{"formula": "chalcopyrite CuGaTe2", "case": "ε_[110] = +3%, uniaxial", "xc": "PBEsol+D3(BJ)", "V/N [Å^3/atom]": 26.1}
{"formula": "CsRbAs2H2", "sg": "Cm", "xc": "DFT (PBEsol)", "remark": "doubtful: it relaxed to a cell whose proportions differ from the given one's by over 8%", "V/N [Å^3/atom]": 26.3}
{"formula": "InGa2BAsP3", "sg": "Cm", "xc": "DFT (PBEsol)", "V/N [Å^3/atom]": 19.5}
{"formula": "W3MoSe2Te6", "sg": "P3m1", "case": "-1.2% uniaxial strain along [1-100]", "xc": "r2SCAN+rVV10", "V/N [Å^3/atom]": 24.1}
{"formula": "Sc2In2YN5", "sg": "R3m", "xc": "r2SCAN+D3(BJ)-ATM", "V/N [Å^3/atom]": 12.4}
{"formula": "Rb2HfF4Cl2", "sg": "C2/m", "xc": "HSE06 hybrid DFT", "V/N [Å^3/atom]": 23.7}
{"formula": "Hf2ReS3Te3", "sg": "P3m1", "xc": "DFT-LDA", "V/N [Å^3/atom]": 22.7}
{"formula": "HgCu", "sg": "P-6m2", "xc": "LAK", "V/N [Å^3/atom]": 19.2}
{"formula": "SnGe4Si", "sg": "Imm2", "case": "at 3 GPa", "xc": "HISS", "V/N [Å^3/atom]": 22.9}
{"formula": "Sn2GeSi9", "sg": "P3m1", "case": "ε_[0001] = +2.4%, uniaxial", "xc": "HSE06 hybrid DFT", "V/N [Å^3/atom]": 22.8}
{"formula": "rhombohedral silver fulminate (AgNCO)", "case": "at 4 gigapascals", "experimental value": "AgNCO (R-3) at ambient pressure: volume 16.27 Å³/atom (diffraction)", "xc": "DFT (PBEsol)", "V/N [Å^3/atom]": 14.6}
{"formula": "H2Hg2O3", "sg": "P-3m1", "xc": "PBEsol+D3(BJ)", "V/N [Å^3/atom]": 11.4}
{"formula": "MgTiRhAl", "sg": "F-43m", "xc": "TM", "V/N [Å^3/atom]": 15.0}
{"formula": "RbRhTe2", "sg": "R3m", "xc": "MS1", "V/N [Å^3/atom]": 29.6}
{"formula": "WAlO4", "sg": "Cmmm", "case": "ε_[001] = -1.5%, uniaxial", "experimental value": "unstrained WAlO4 (C2/m): volume 9.78 Å³/atom (diffraction)", "xc": "HSE06 hybrid DFT", "V/N [Å^3/atom]": 9.8}
{"formula": "Ca2ThS4", "sg": "Cmmm", "xc": "SevenNet-0 (machine-learned potential)", "V/N [Å^3/atom]": 27.6}